At the PBE+D3(BJ) level, WTiS2Se2 (P3m1) shows a DOS near EF (about ±0.4 eV) of 0.302 states/eV per atom.

At the DFT-PBEsol level, WS3 (P6/mmm) (under 8 GPa pressure) shows a DOS near EF (about ±0.4 eV) of 0.534 states/eV per atom.

According to WC, SbB7N8 (Cm) (constrained to the AlB7N8 lattice) has a DOS near EF (about ±0.4 eV) of 0.059 states/eV per atom.

At the DFT-PBEsol level, InAgO (C2/c) shows a DOS near EF (about ±0.4 eV) of 0.256 states/eV per atom, a shear modulus (VRH average) of 8.59 GPa, a Hill Young's modulus EH of 24.52 GPa, a Poisson's ratio νH in the Hill approximation of 0.428, a longitudinal sound velocity vl (polycrystalline) of 3.154 km s⁻¹ and an isotropic aggregate VS of 1.121 km s⁻¹.

According to SCAN, W2SeTe3 (Pm) has a DOS near EF (about ±0.4 eV) of 0.219 states/eV per atom.

According to revPBE, WMo7N8 (P3m1) has a DOS near EF (about ±0.4 eV) of 0.405 states/eV per atom.

At the optB88-vdW level, Ga3B3N5P (P3m1) shows a DOS near EF (about ±0.4 eV) of 0.121 states/eV per atom.

At the optB88-vdW level, VReS4 (P-3m1) (+1.5% biaxial (0001) strain at constant perpendicular cell length) shows a DOS near EF (about ±0.4 eV) of 0.681 states/eV per atom, a spin polarization near the Fermi level of -7.80 % and a largest atomic spin magnetic moment of 0.675 μB.

At the AM05 level, spinel Co2SiO4 shows a DOS near EF (about ±0.4 eV) of 0.568 states/eV per atom, a spin polarization near the Fermi level of -97.00 % and a largest atomic spin magnetic moment of 2.570 μB. In experiments on Co2SiO4 (Pnma), the ordered moment is 3.87 μB (single crystal, for Co, 2.5 K, Co1 (4a) site, neutron diffraction).

At the LAK level, Ti8Si5Ge3 (Pm) shows a DOS near EF (about ±0.4 eV) of 0.637 states/eV per atom.

At the DFT-PBEsol level, HfZr2TiS8 (Pmm2) (remark: doubtful) shows a DOS near EF (about ±0.4 eV) of 0.369 states/eV per atom and a spin polarization near the Fermi level of 20.84 %.

At the DFT (LDA) level, Zr4Cr2C3N3 (P4mm) (ISPIN = 1) shows a DOS near EF (about ±0.4 eV) of 0.720 states/eV per atom.

At the DFT-PBE level, Hf2RuN3 (P-3m1) shows a DOS near EF (about ±0.4 eV) of 0.217 states/eV per atom.

According to LAK, MoTi2C2Si (P-6m2) (remark: doubtful: the average over energy may be far from the value at the Fermi level itself, and can even change the other way) has a DOS near EF (about ±0.4 eV) of 0.397 states/eV per atom.

According to DFT-PBEsol, Mn2AuNiSb2 (P-62m) has a DOS near EF (about ±0.4 eV) of 0.671 states/eV per atom, a spin polarization near the Fermi level of -24.14 % and a largest atomic spin magnetic moment of 3.799 μB.

At the DFT-PBEsol level, ScHfMo2Ga2 (Amm2) (+3% uniaxial strain along [010]) (remark: doubtful: the average over energy may be far from the value at the Fermi level itself, and can even change the other way) shows a DOS near EF (about ±0.4 eV) of 0.723 states/eV per atom.

According to revPBE, GaNbC2 (P3m1) has a DOS near EF (about ±0.4 eV) of 0.293 states/eV per atom.

At the DFT-PBE level, Ta2NbWS8 (P-1) (remark: doubtful: it relaxed to a cell whose proportions differ from the given one's by over 8%) shows a DOS near EF (about ±0.4 eV) of 0.547 states/eV per atom.

At the DFT (LDA) level, Mg3ScAg4 (Im-3m) shows a DOS near EF (about ±0.4 eV) of 0.545 states/eV per atom.

According to DFT-PBE, TiRuO4 (P-42_1m) (+1% strain applied along the [001] axis) has a DOS near EF (about ±0.4 eV) of 0.531 states/eV per atom, a strain energy of 0.573 meV per atom and a uniaxial stress σ (positive in tension) of 1.693 GPa.

According to DFT-r2SCAN, Ta2Al3C4 (P63/mmc) has a DOS near EF (about ±0.4 eV) of 0.130 states/eV per atom.

At the DFT-PBE level, Ti6NbN7 (R-3m) shows a DOS near EF (about ±0.4 eV) of 0.434 states/eV per atom.

At the DFT-PBEsol level, Hf5NbC6 (C2/m) (under biaxial strain of +1% in the (001) plane) shows a DOS near EF (about ±0.4 eV) of 0.191 states/eV per atom.

At the revPBE level, MnBi (Cmcm) shows a DOS near EF (about ±0.4 eV) of 0.483 states/eV per atom, a spin polarization near the Fermi level of -5.71 % and a largest atomic spin magnetic moment of 3.791 μB. Experimentally, MnBi (P63/mmc) has an ordered moment of 3.9 μB (single crystal, for Mn, 5 K, single-crystal neutron diffraction).